DFT results

Crystal	Symmetry	System	Functional	Result	experiment
MgCd₂HgTe₄	I4̄2m	neutral native Cd interstitial, 40-atom supercell	M06	calculated E_gap (HOMO-LUMO) 1.170 eV	-
InGa₅P₆	Pmm2	neutral P vacancy defect (site 1 of 4), 24-atom supercell	DFT (LDA)	calculated E_gap (HOMO-LUMO) 0.000 eV	-
AuCoO₂	R3̄m	neutral antisite Au on the Co sublattice, 28-atom supercell	TASK	calculated E_gap (HOMO-LUMO) 0.000 eV	-
2H-tungsten ditelluride	-	As-for-W substitution, 1 out of 8	HISS	calculated E_gap (HOMO-LUMO) 0.000 eV	-
In₂AsBi	I4̄2d	-	mBEEF	calculated E_gap (HOMO-LUMO) 0.017 eV	-
Cu₂HgSnS₄	I4̄2m	P-for-Hg substitution, 1 out of 4	DFT-PBEsol	calculated E_gap (HOMO-LUMO) 0.000 eV; calculated width of the largest electronic gap close to E_F 0.280 eV	undoped Cu2HgSnS4 (I-42m): band gap 0.83 eV (powder, UV/Vis/NIR diffuse reflectance)
In5Ga3As8	R3	Al substituting for Ga, 1 in 6	DFT-PBEsol	calculated E_gap (HOMO-LUMO) 0.037 eV	-
In₄Ga₃As₄Sb₃	Cm	neutral Sb vacancy defect (site 2 of 3), 42-atom supercell	DFT-PBEsol	calculated E_gap (HOMO-LUMO) 0.000 eV	-
In₅Al₂P₅Sb₂	R3m	As-for-P substitution (site 3 of 5), 6.67% As doping	DFT-PBEsol	calculated E_gap (HOMO-LUMO) 0.000 eV	-
BaPb₂C₂O₆F₂	R3̄m	Cu-for-Pb substitution, 1 out of 8	DD-r2SCANH	calculated E_gap (HOMO-LUMO) 4.916 eV; total magnetization of the cell 1 μ_B; highest spin moment of any atom 0.820 μ_B	-
HgGa₄Sb₄Se	Cm	Te-for-Sb substitution (site 4 of 4), 1 out of 12	DFT-r2SCAN	calculated E_gap (HOMO-LUMO) 0.000 eV	-
cinnabar-type CdTe	P3121	Hg substituting for Cd, 1 in 12	DFT (LDA)	calculated E_gap (HOMO-LUMO) 0.000 eV	-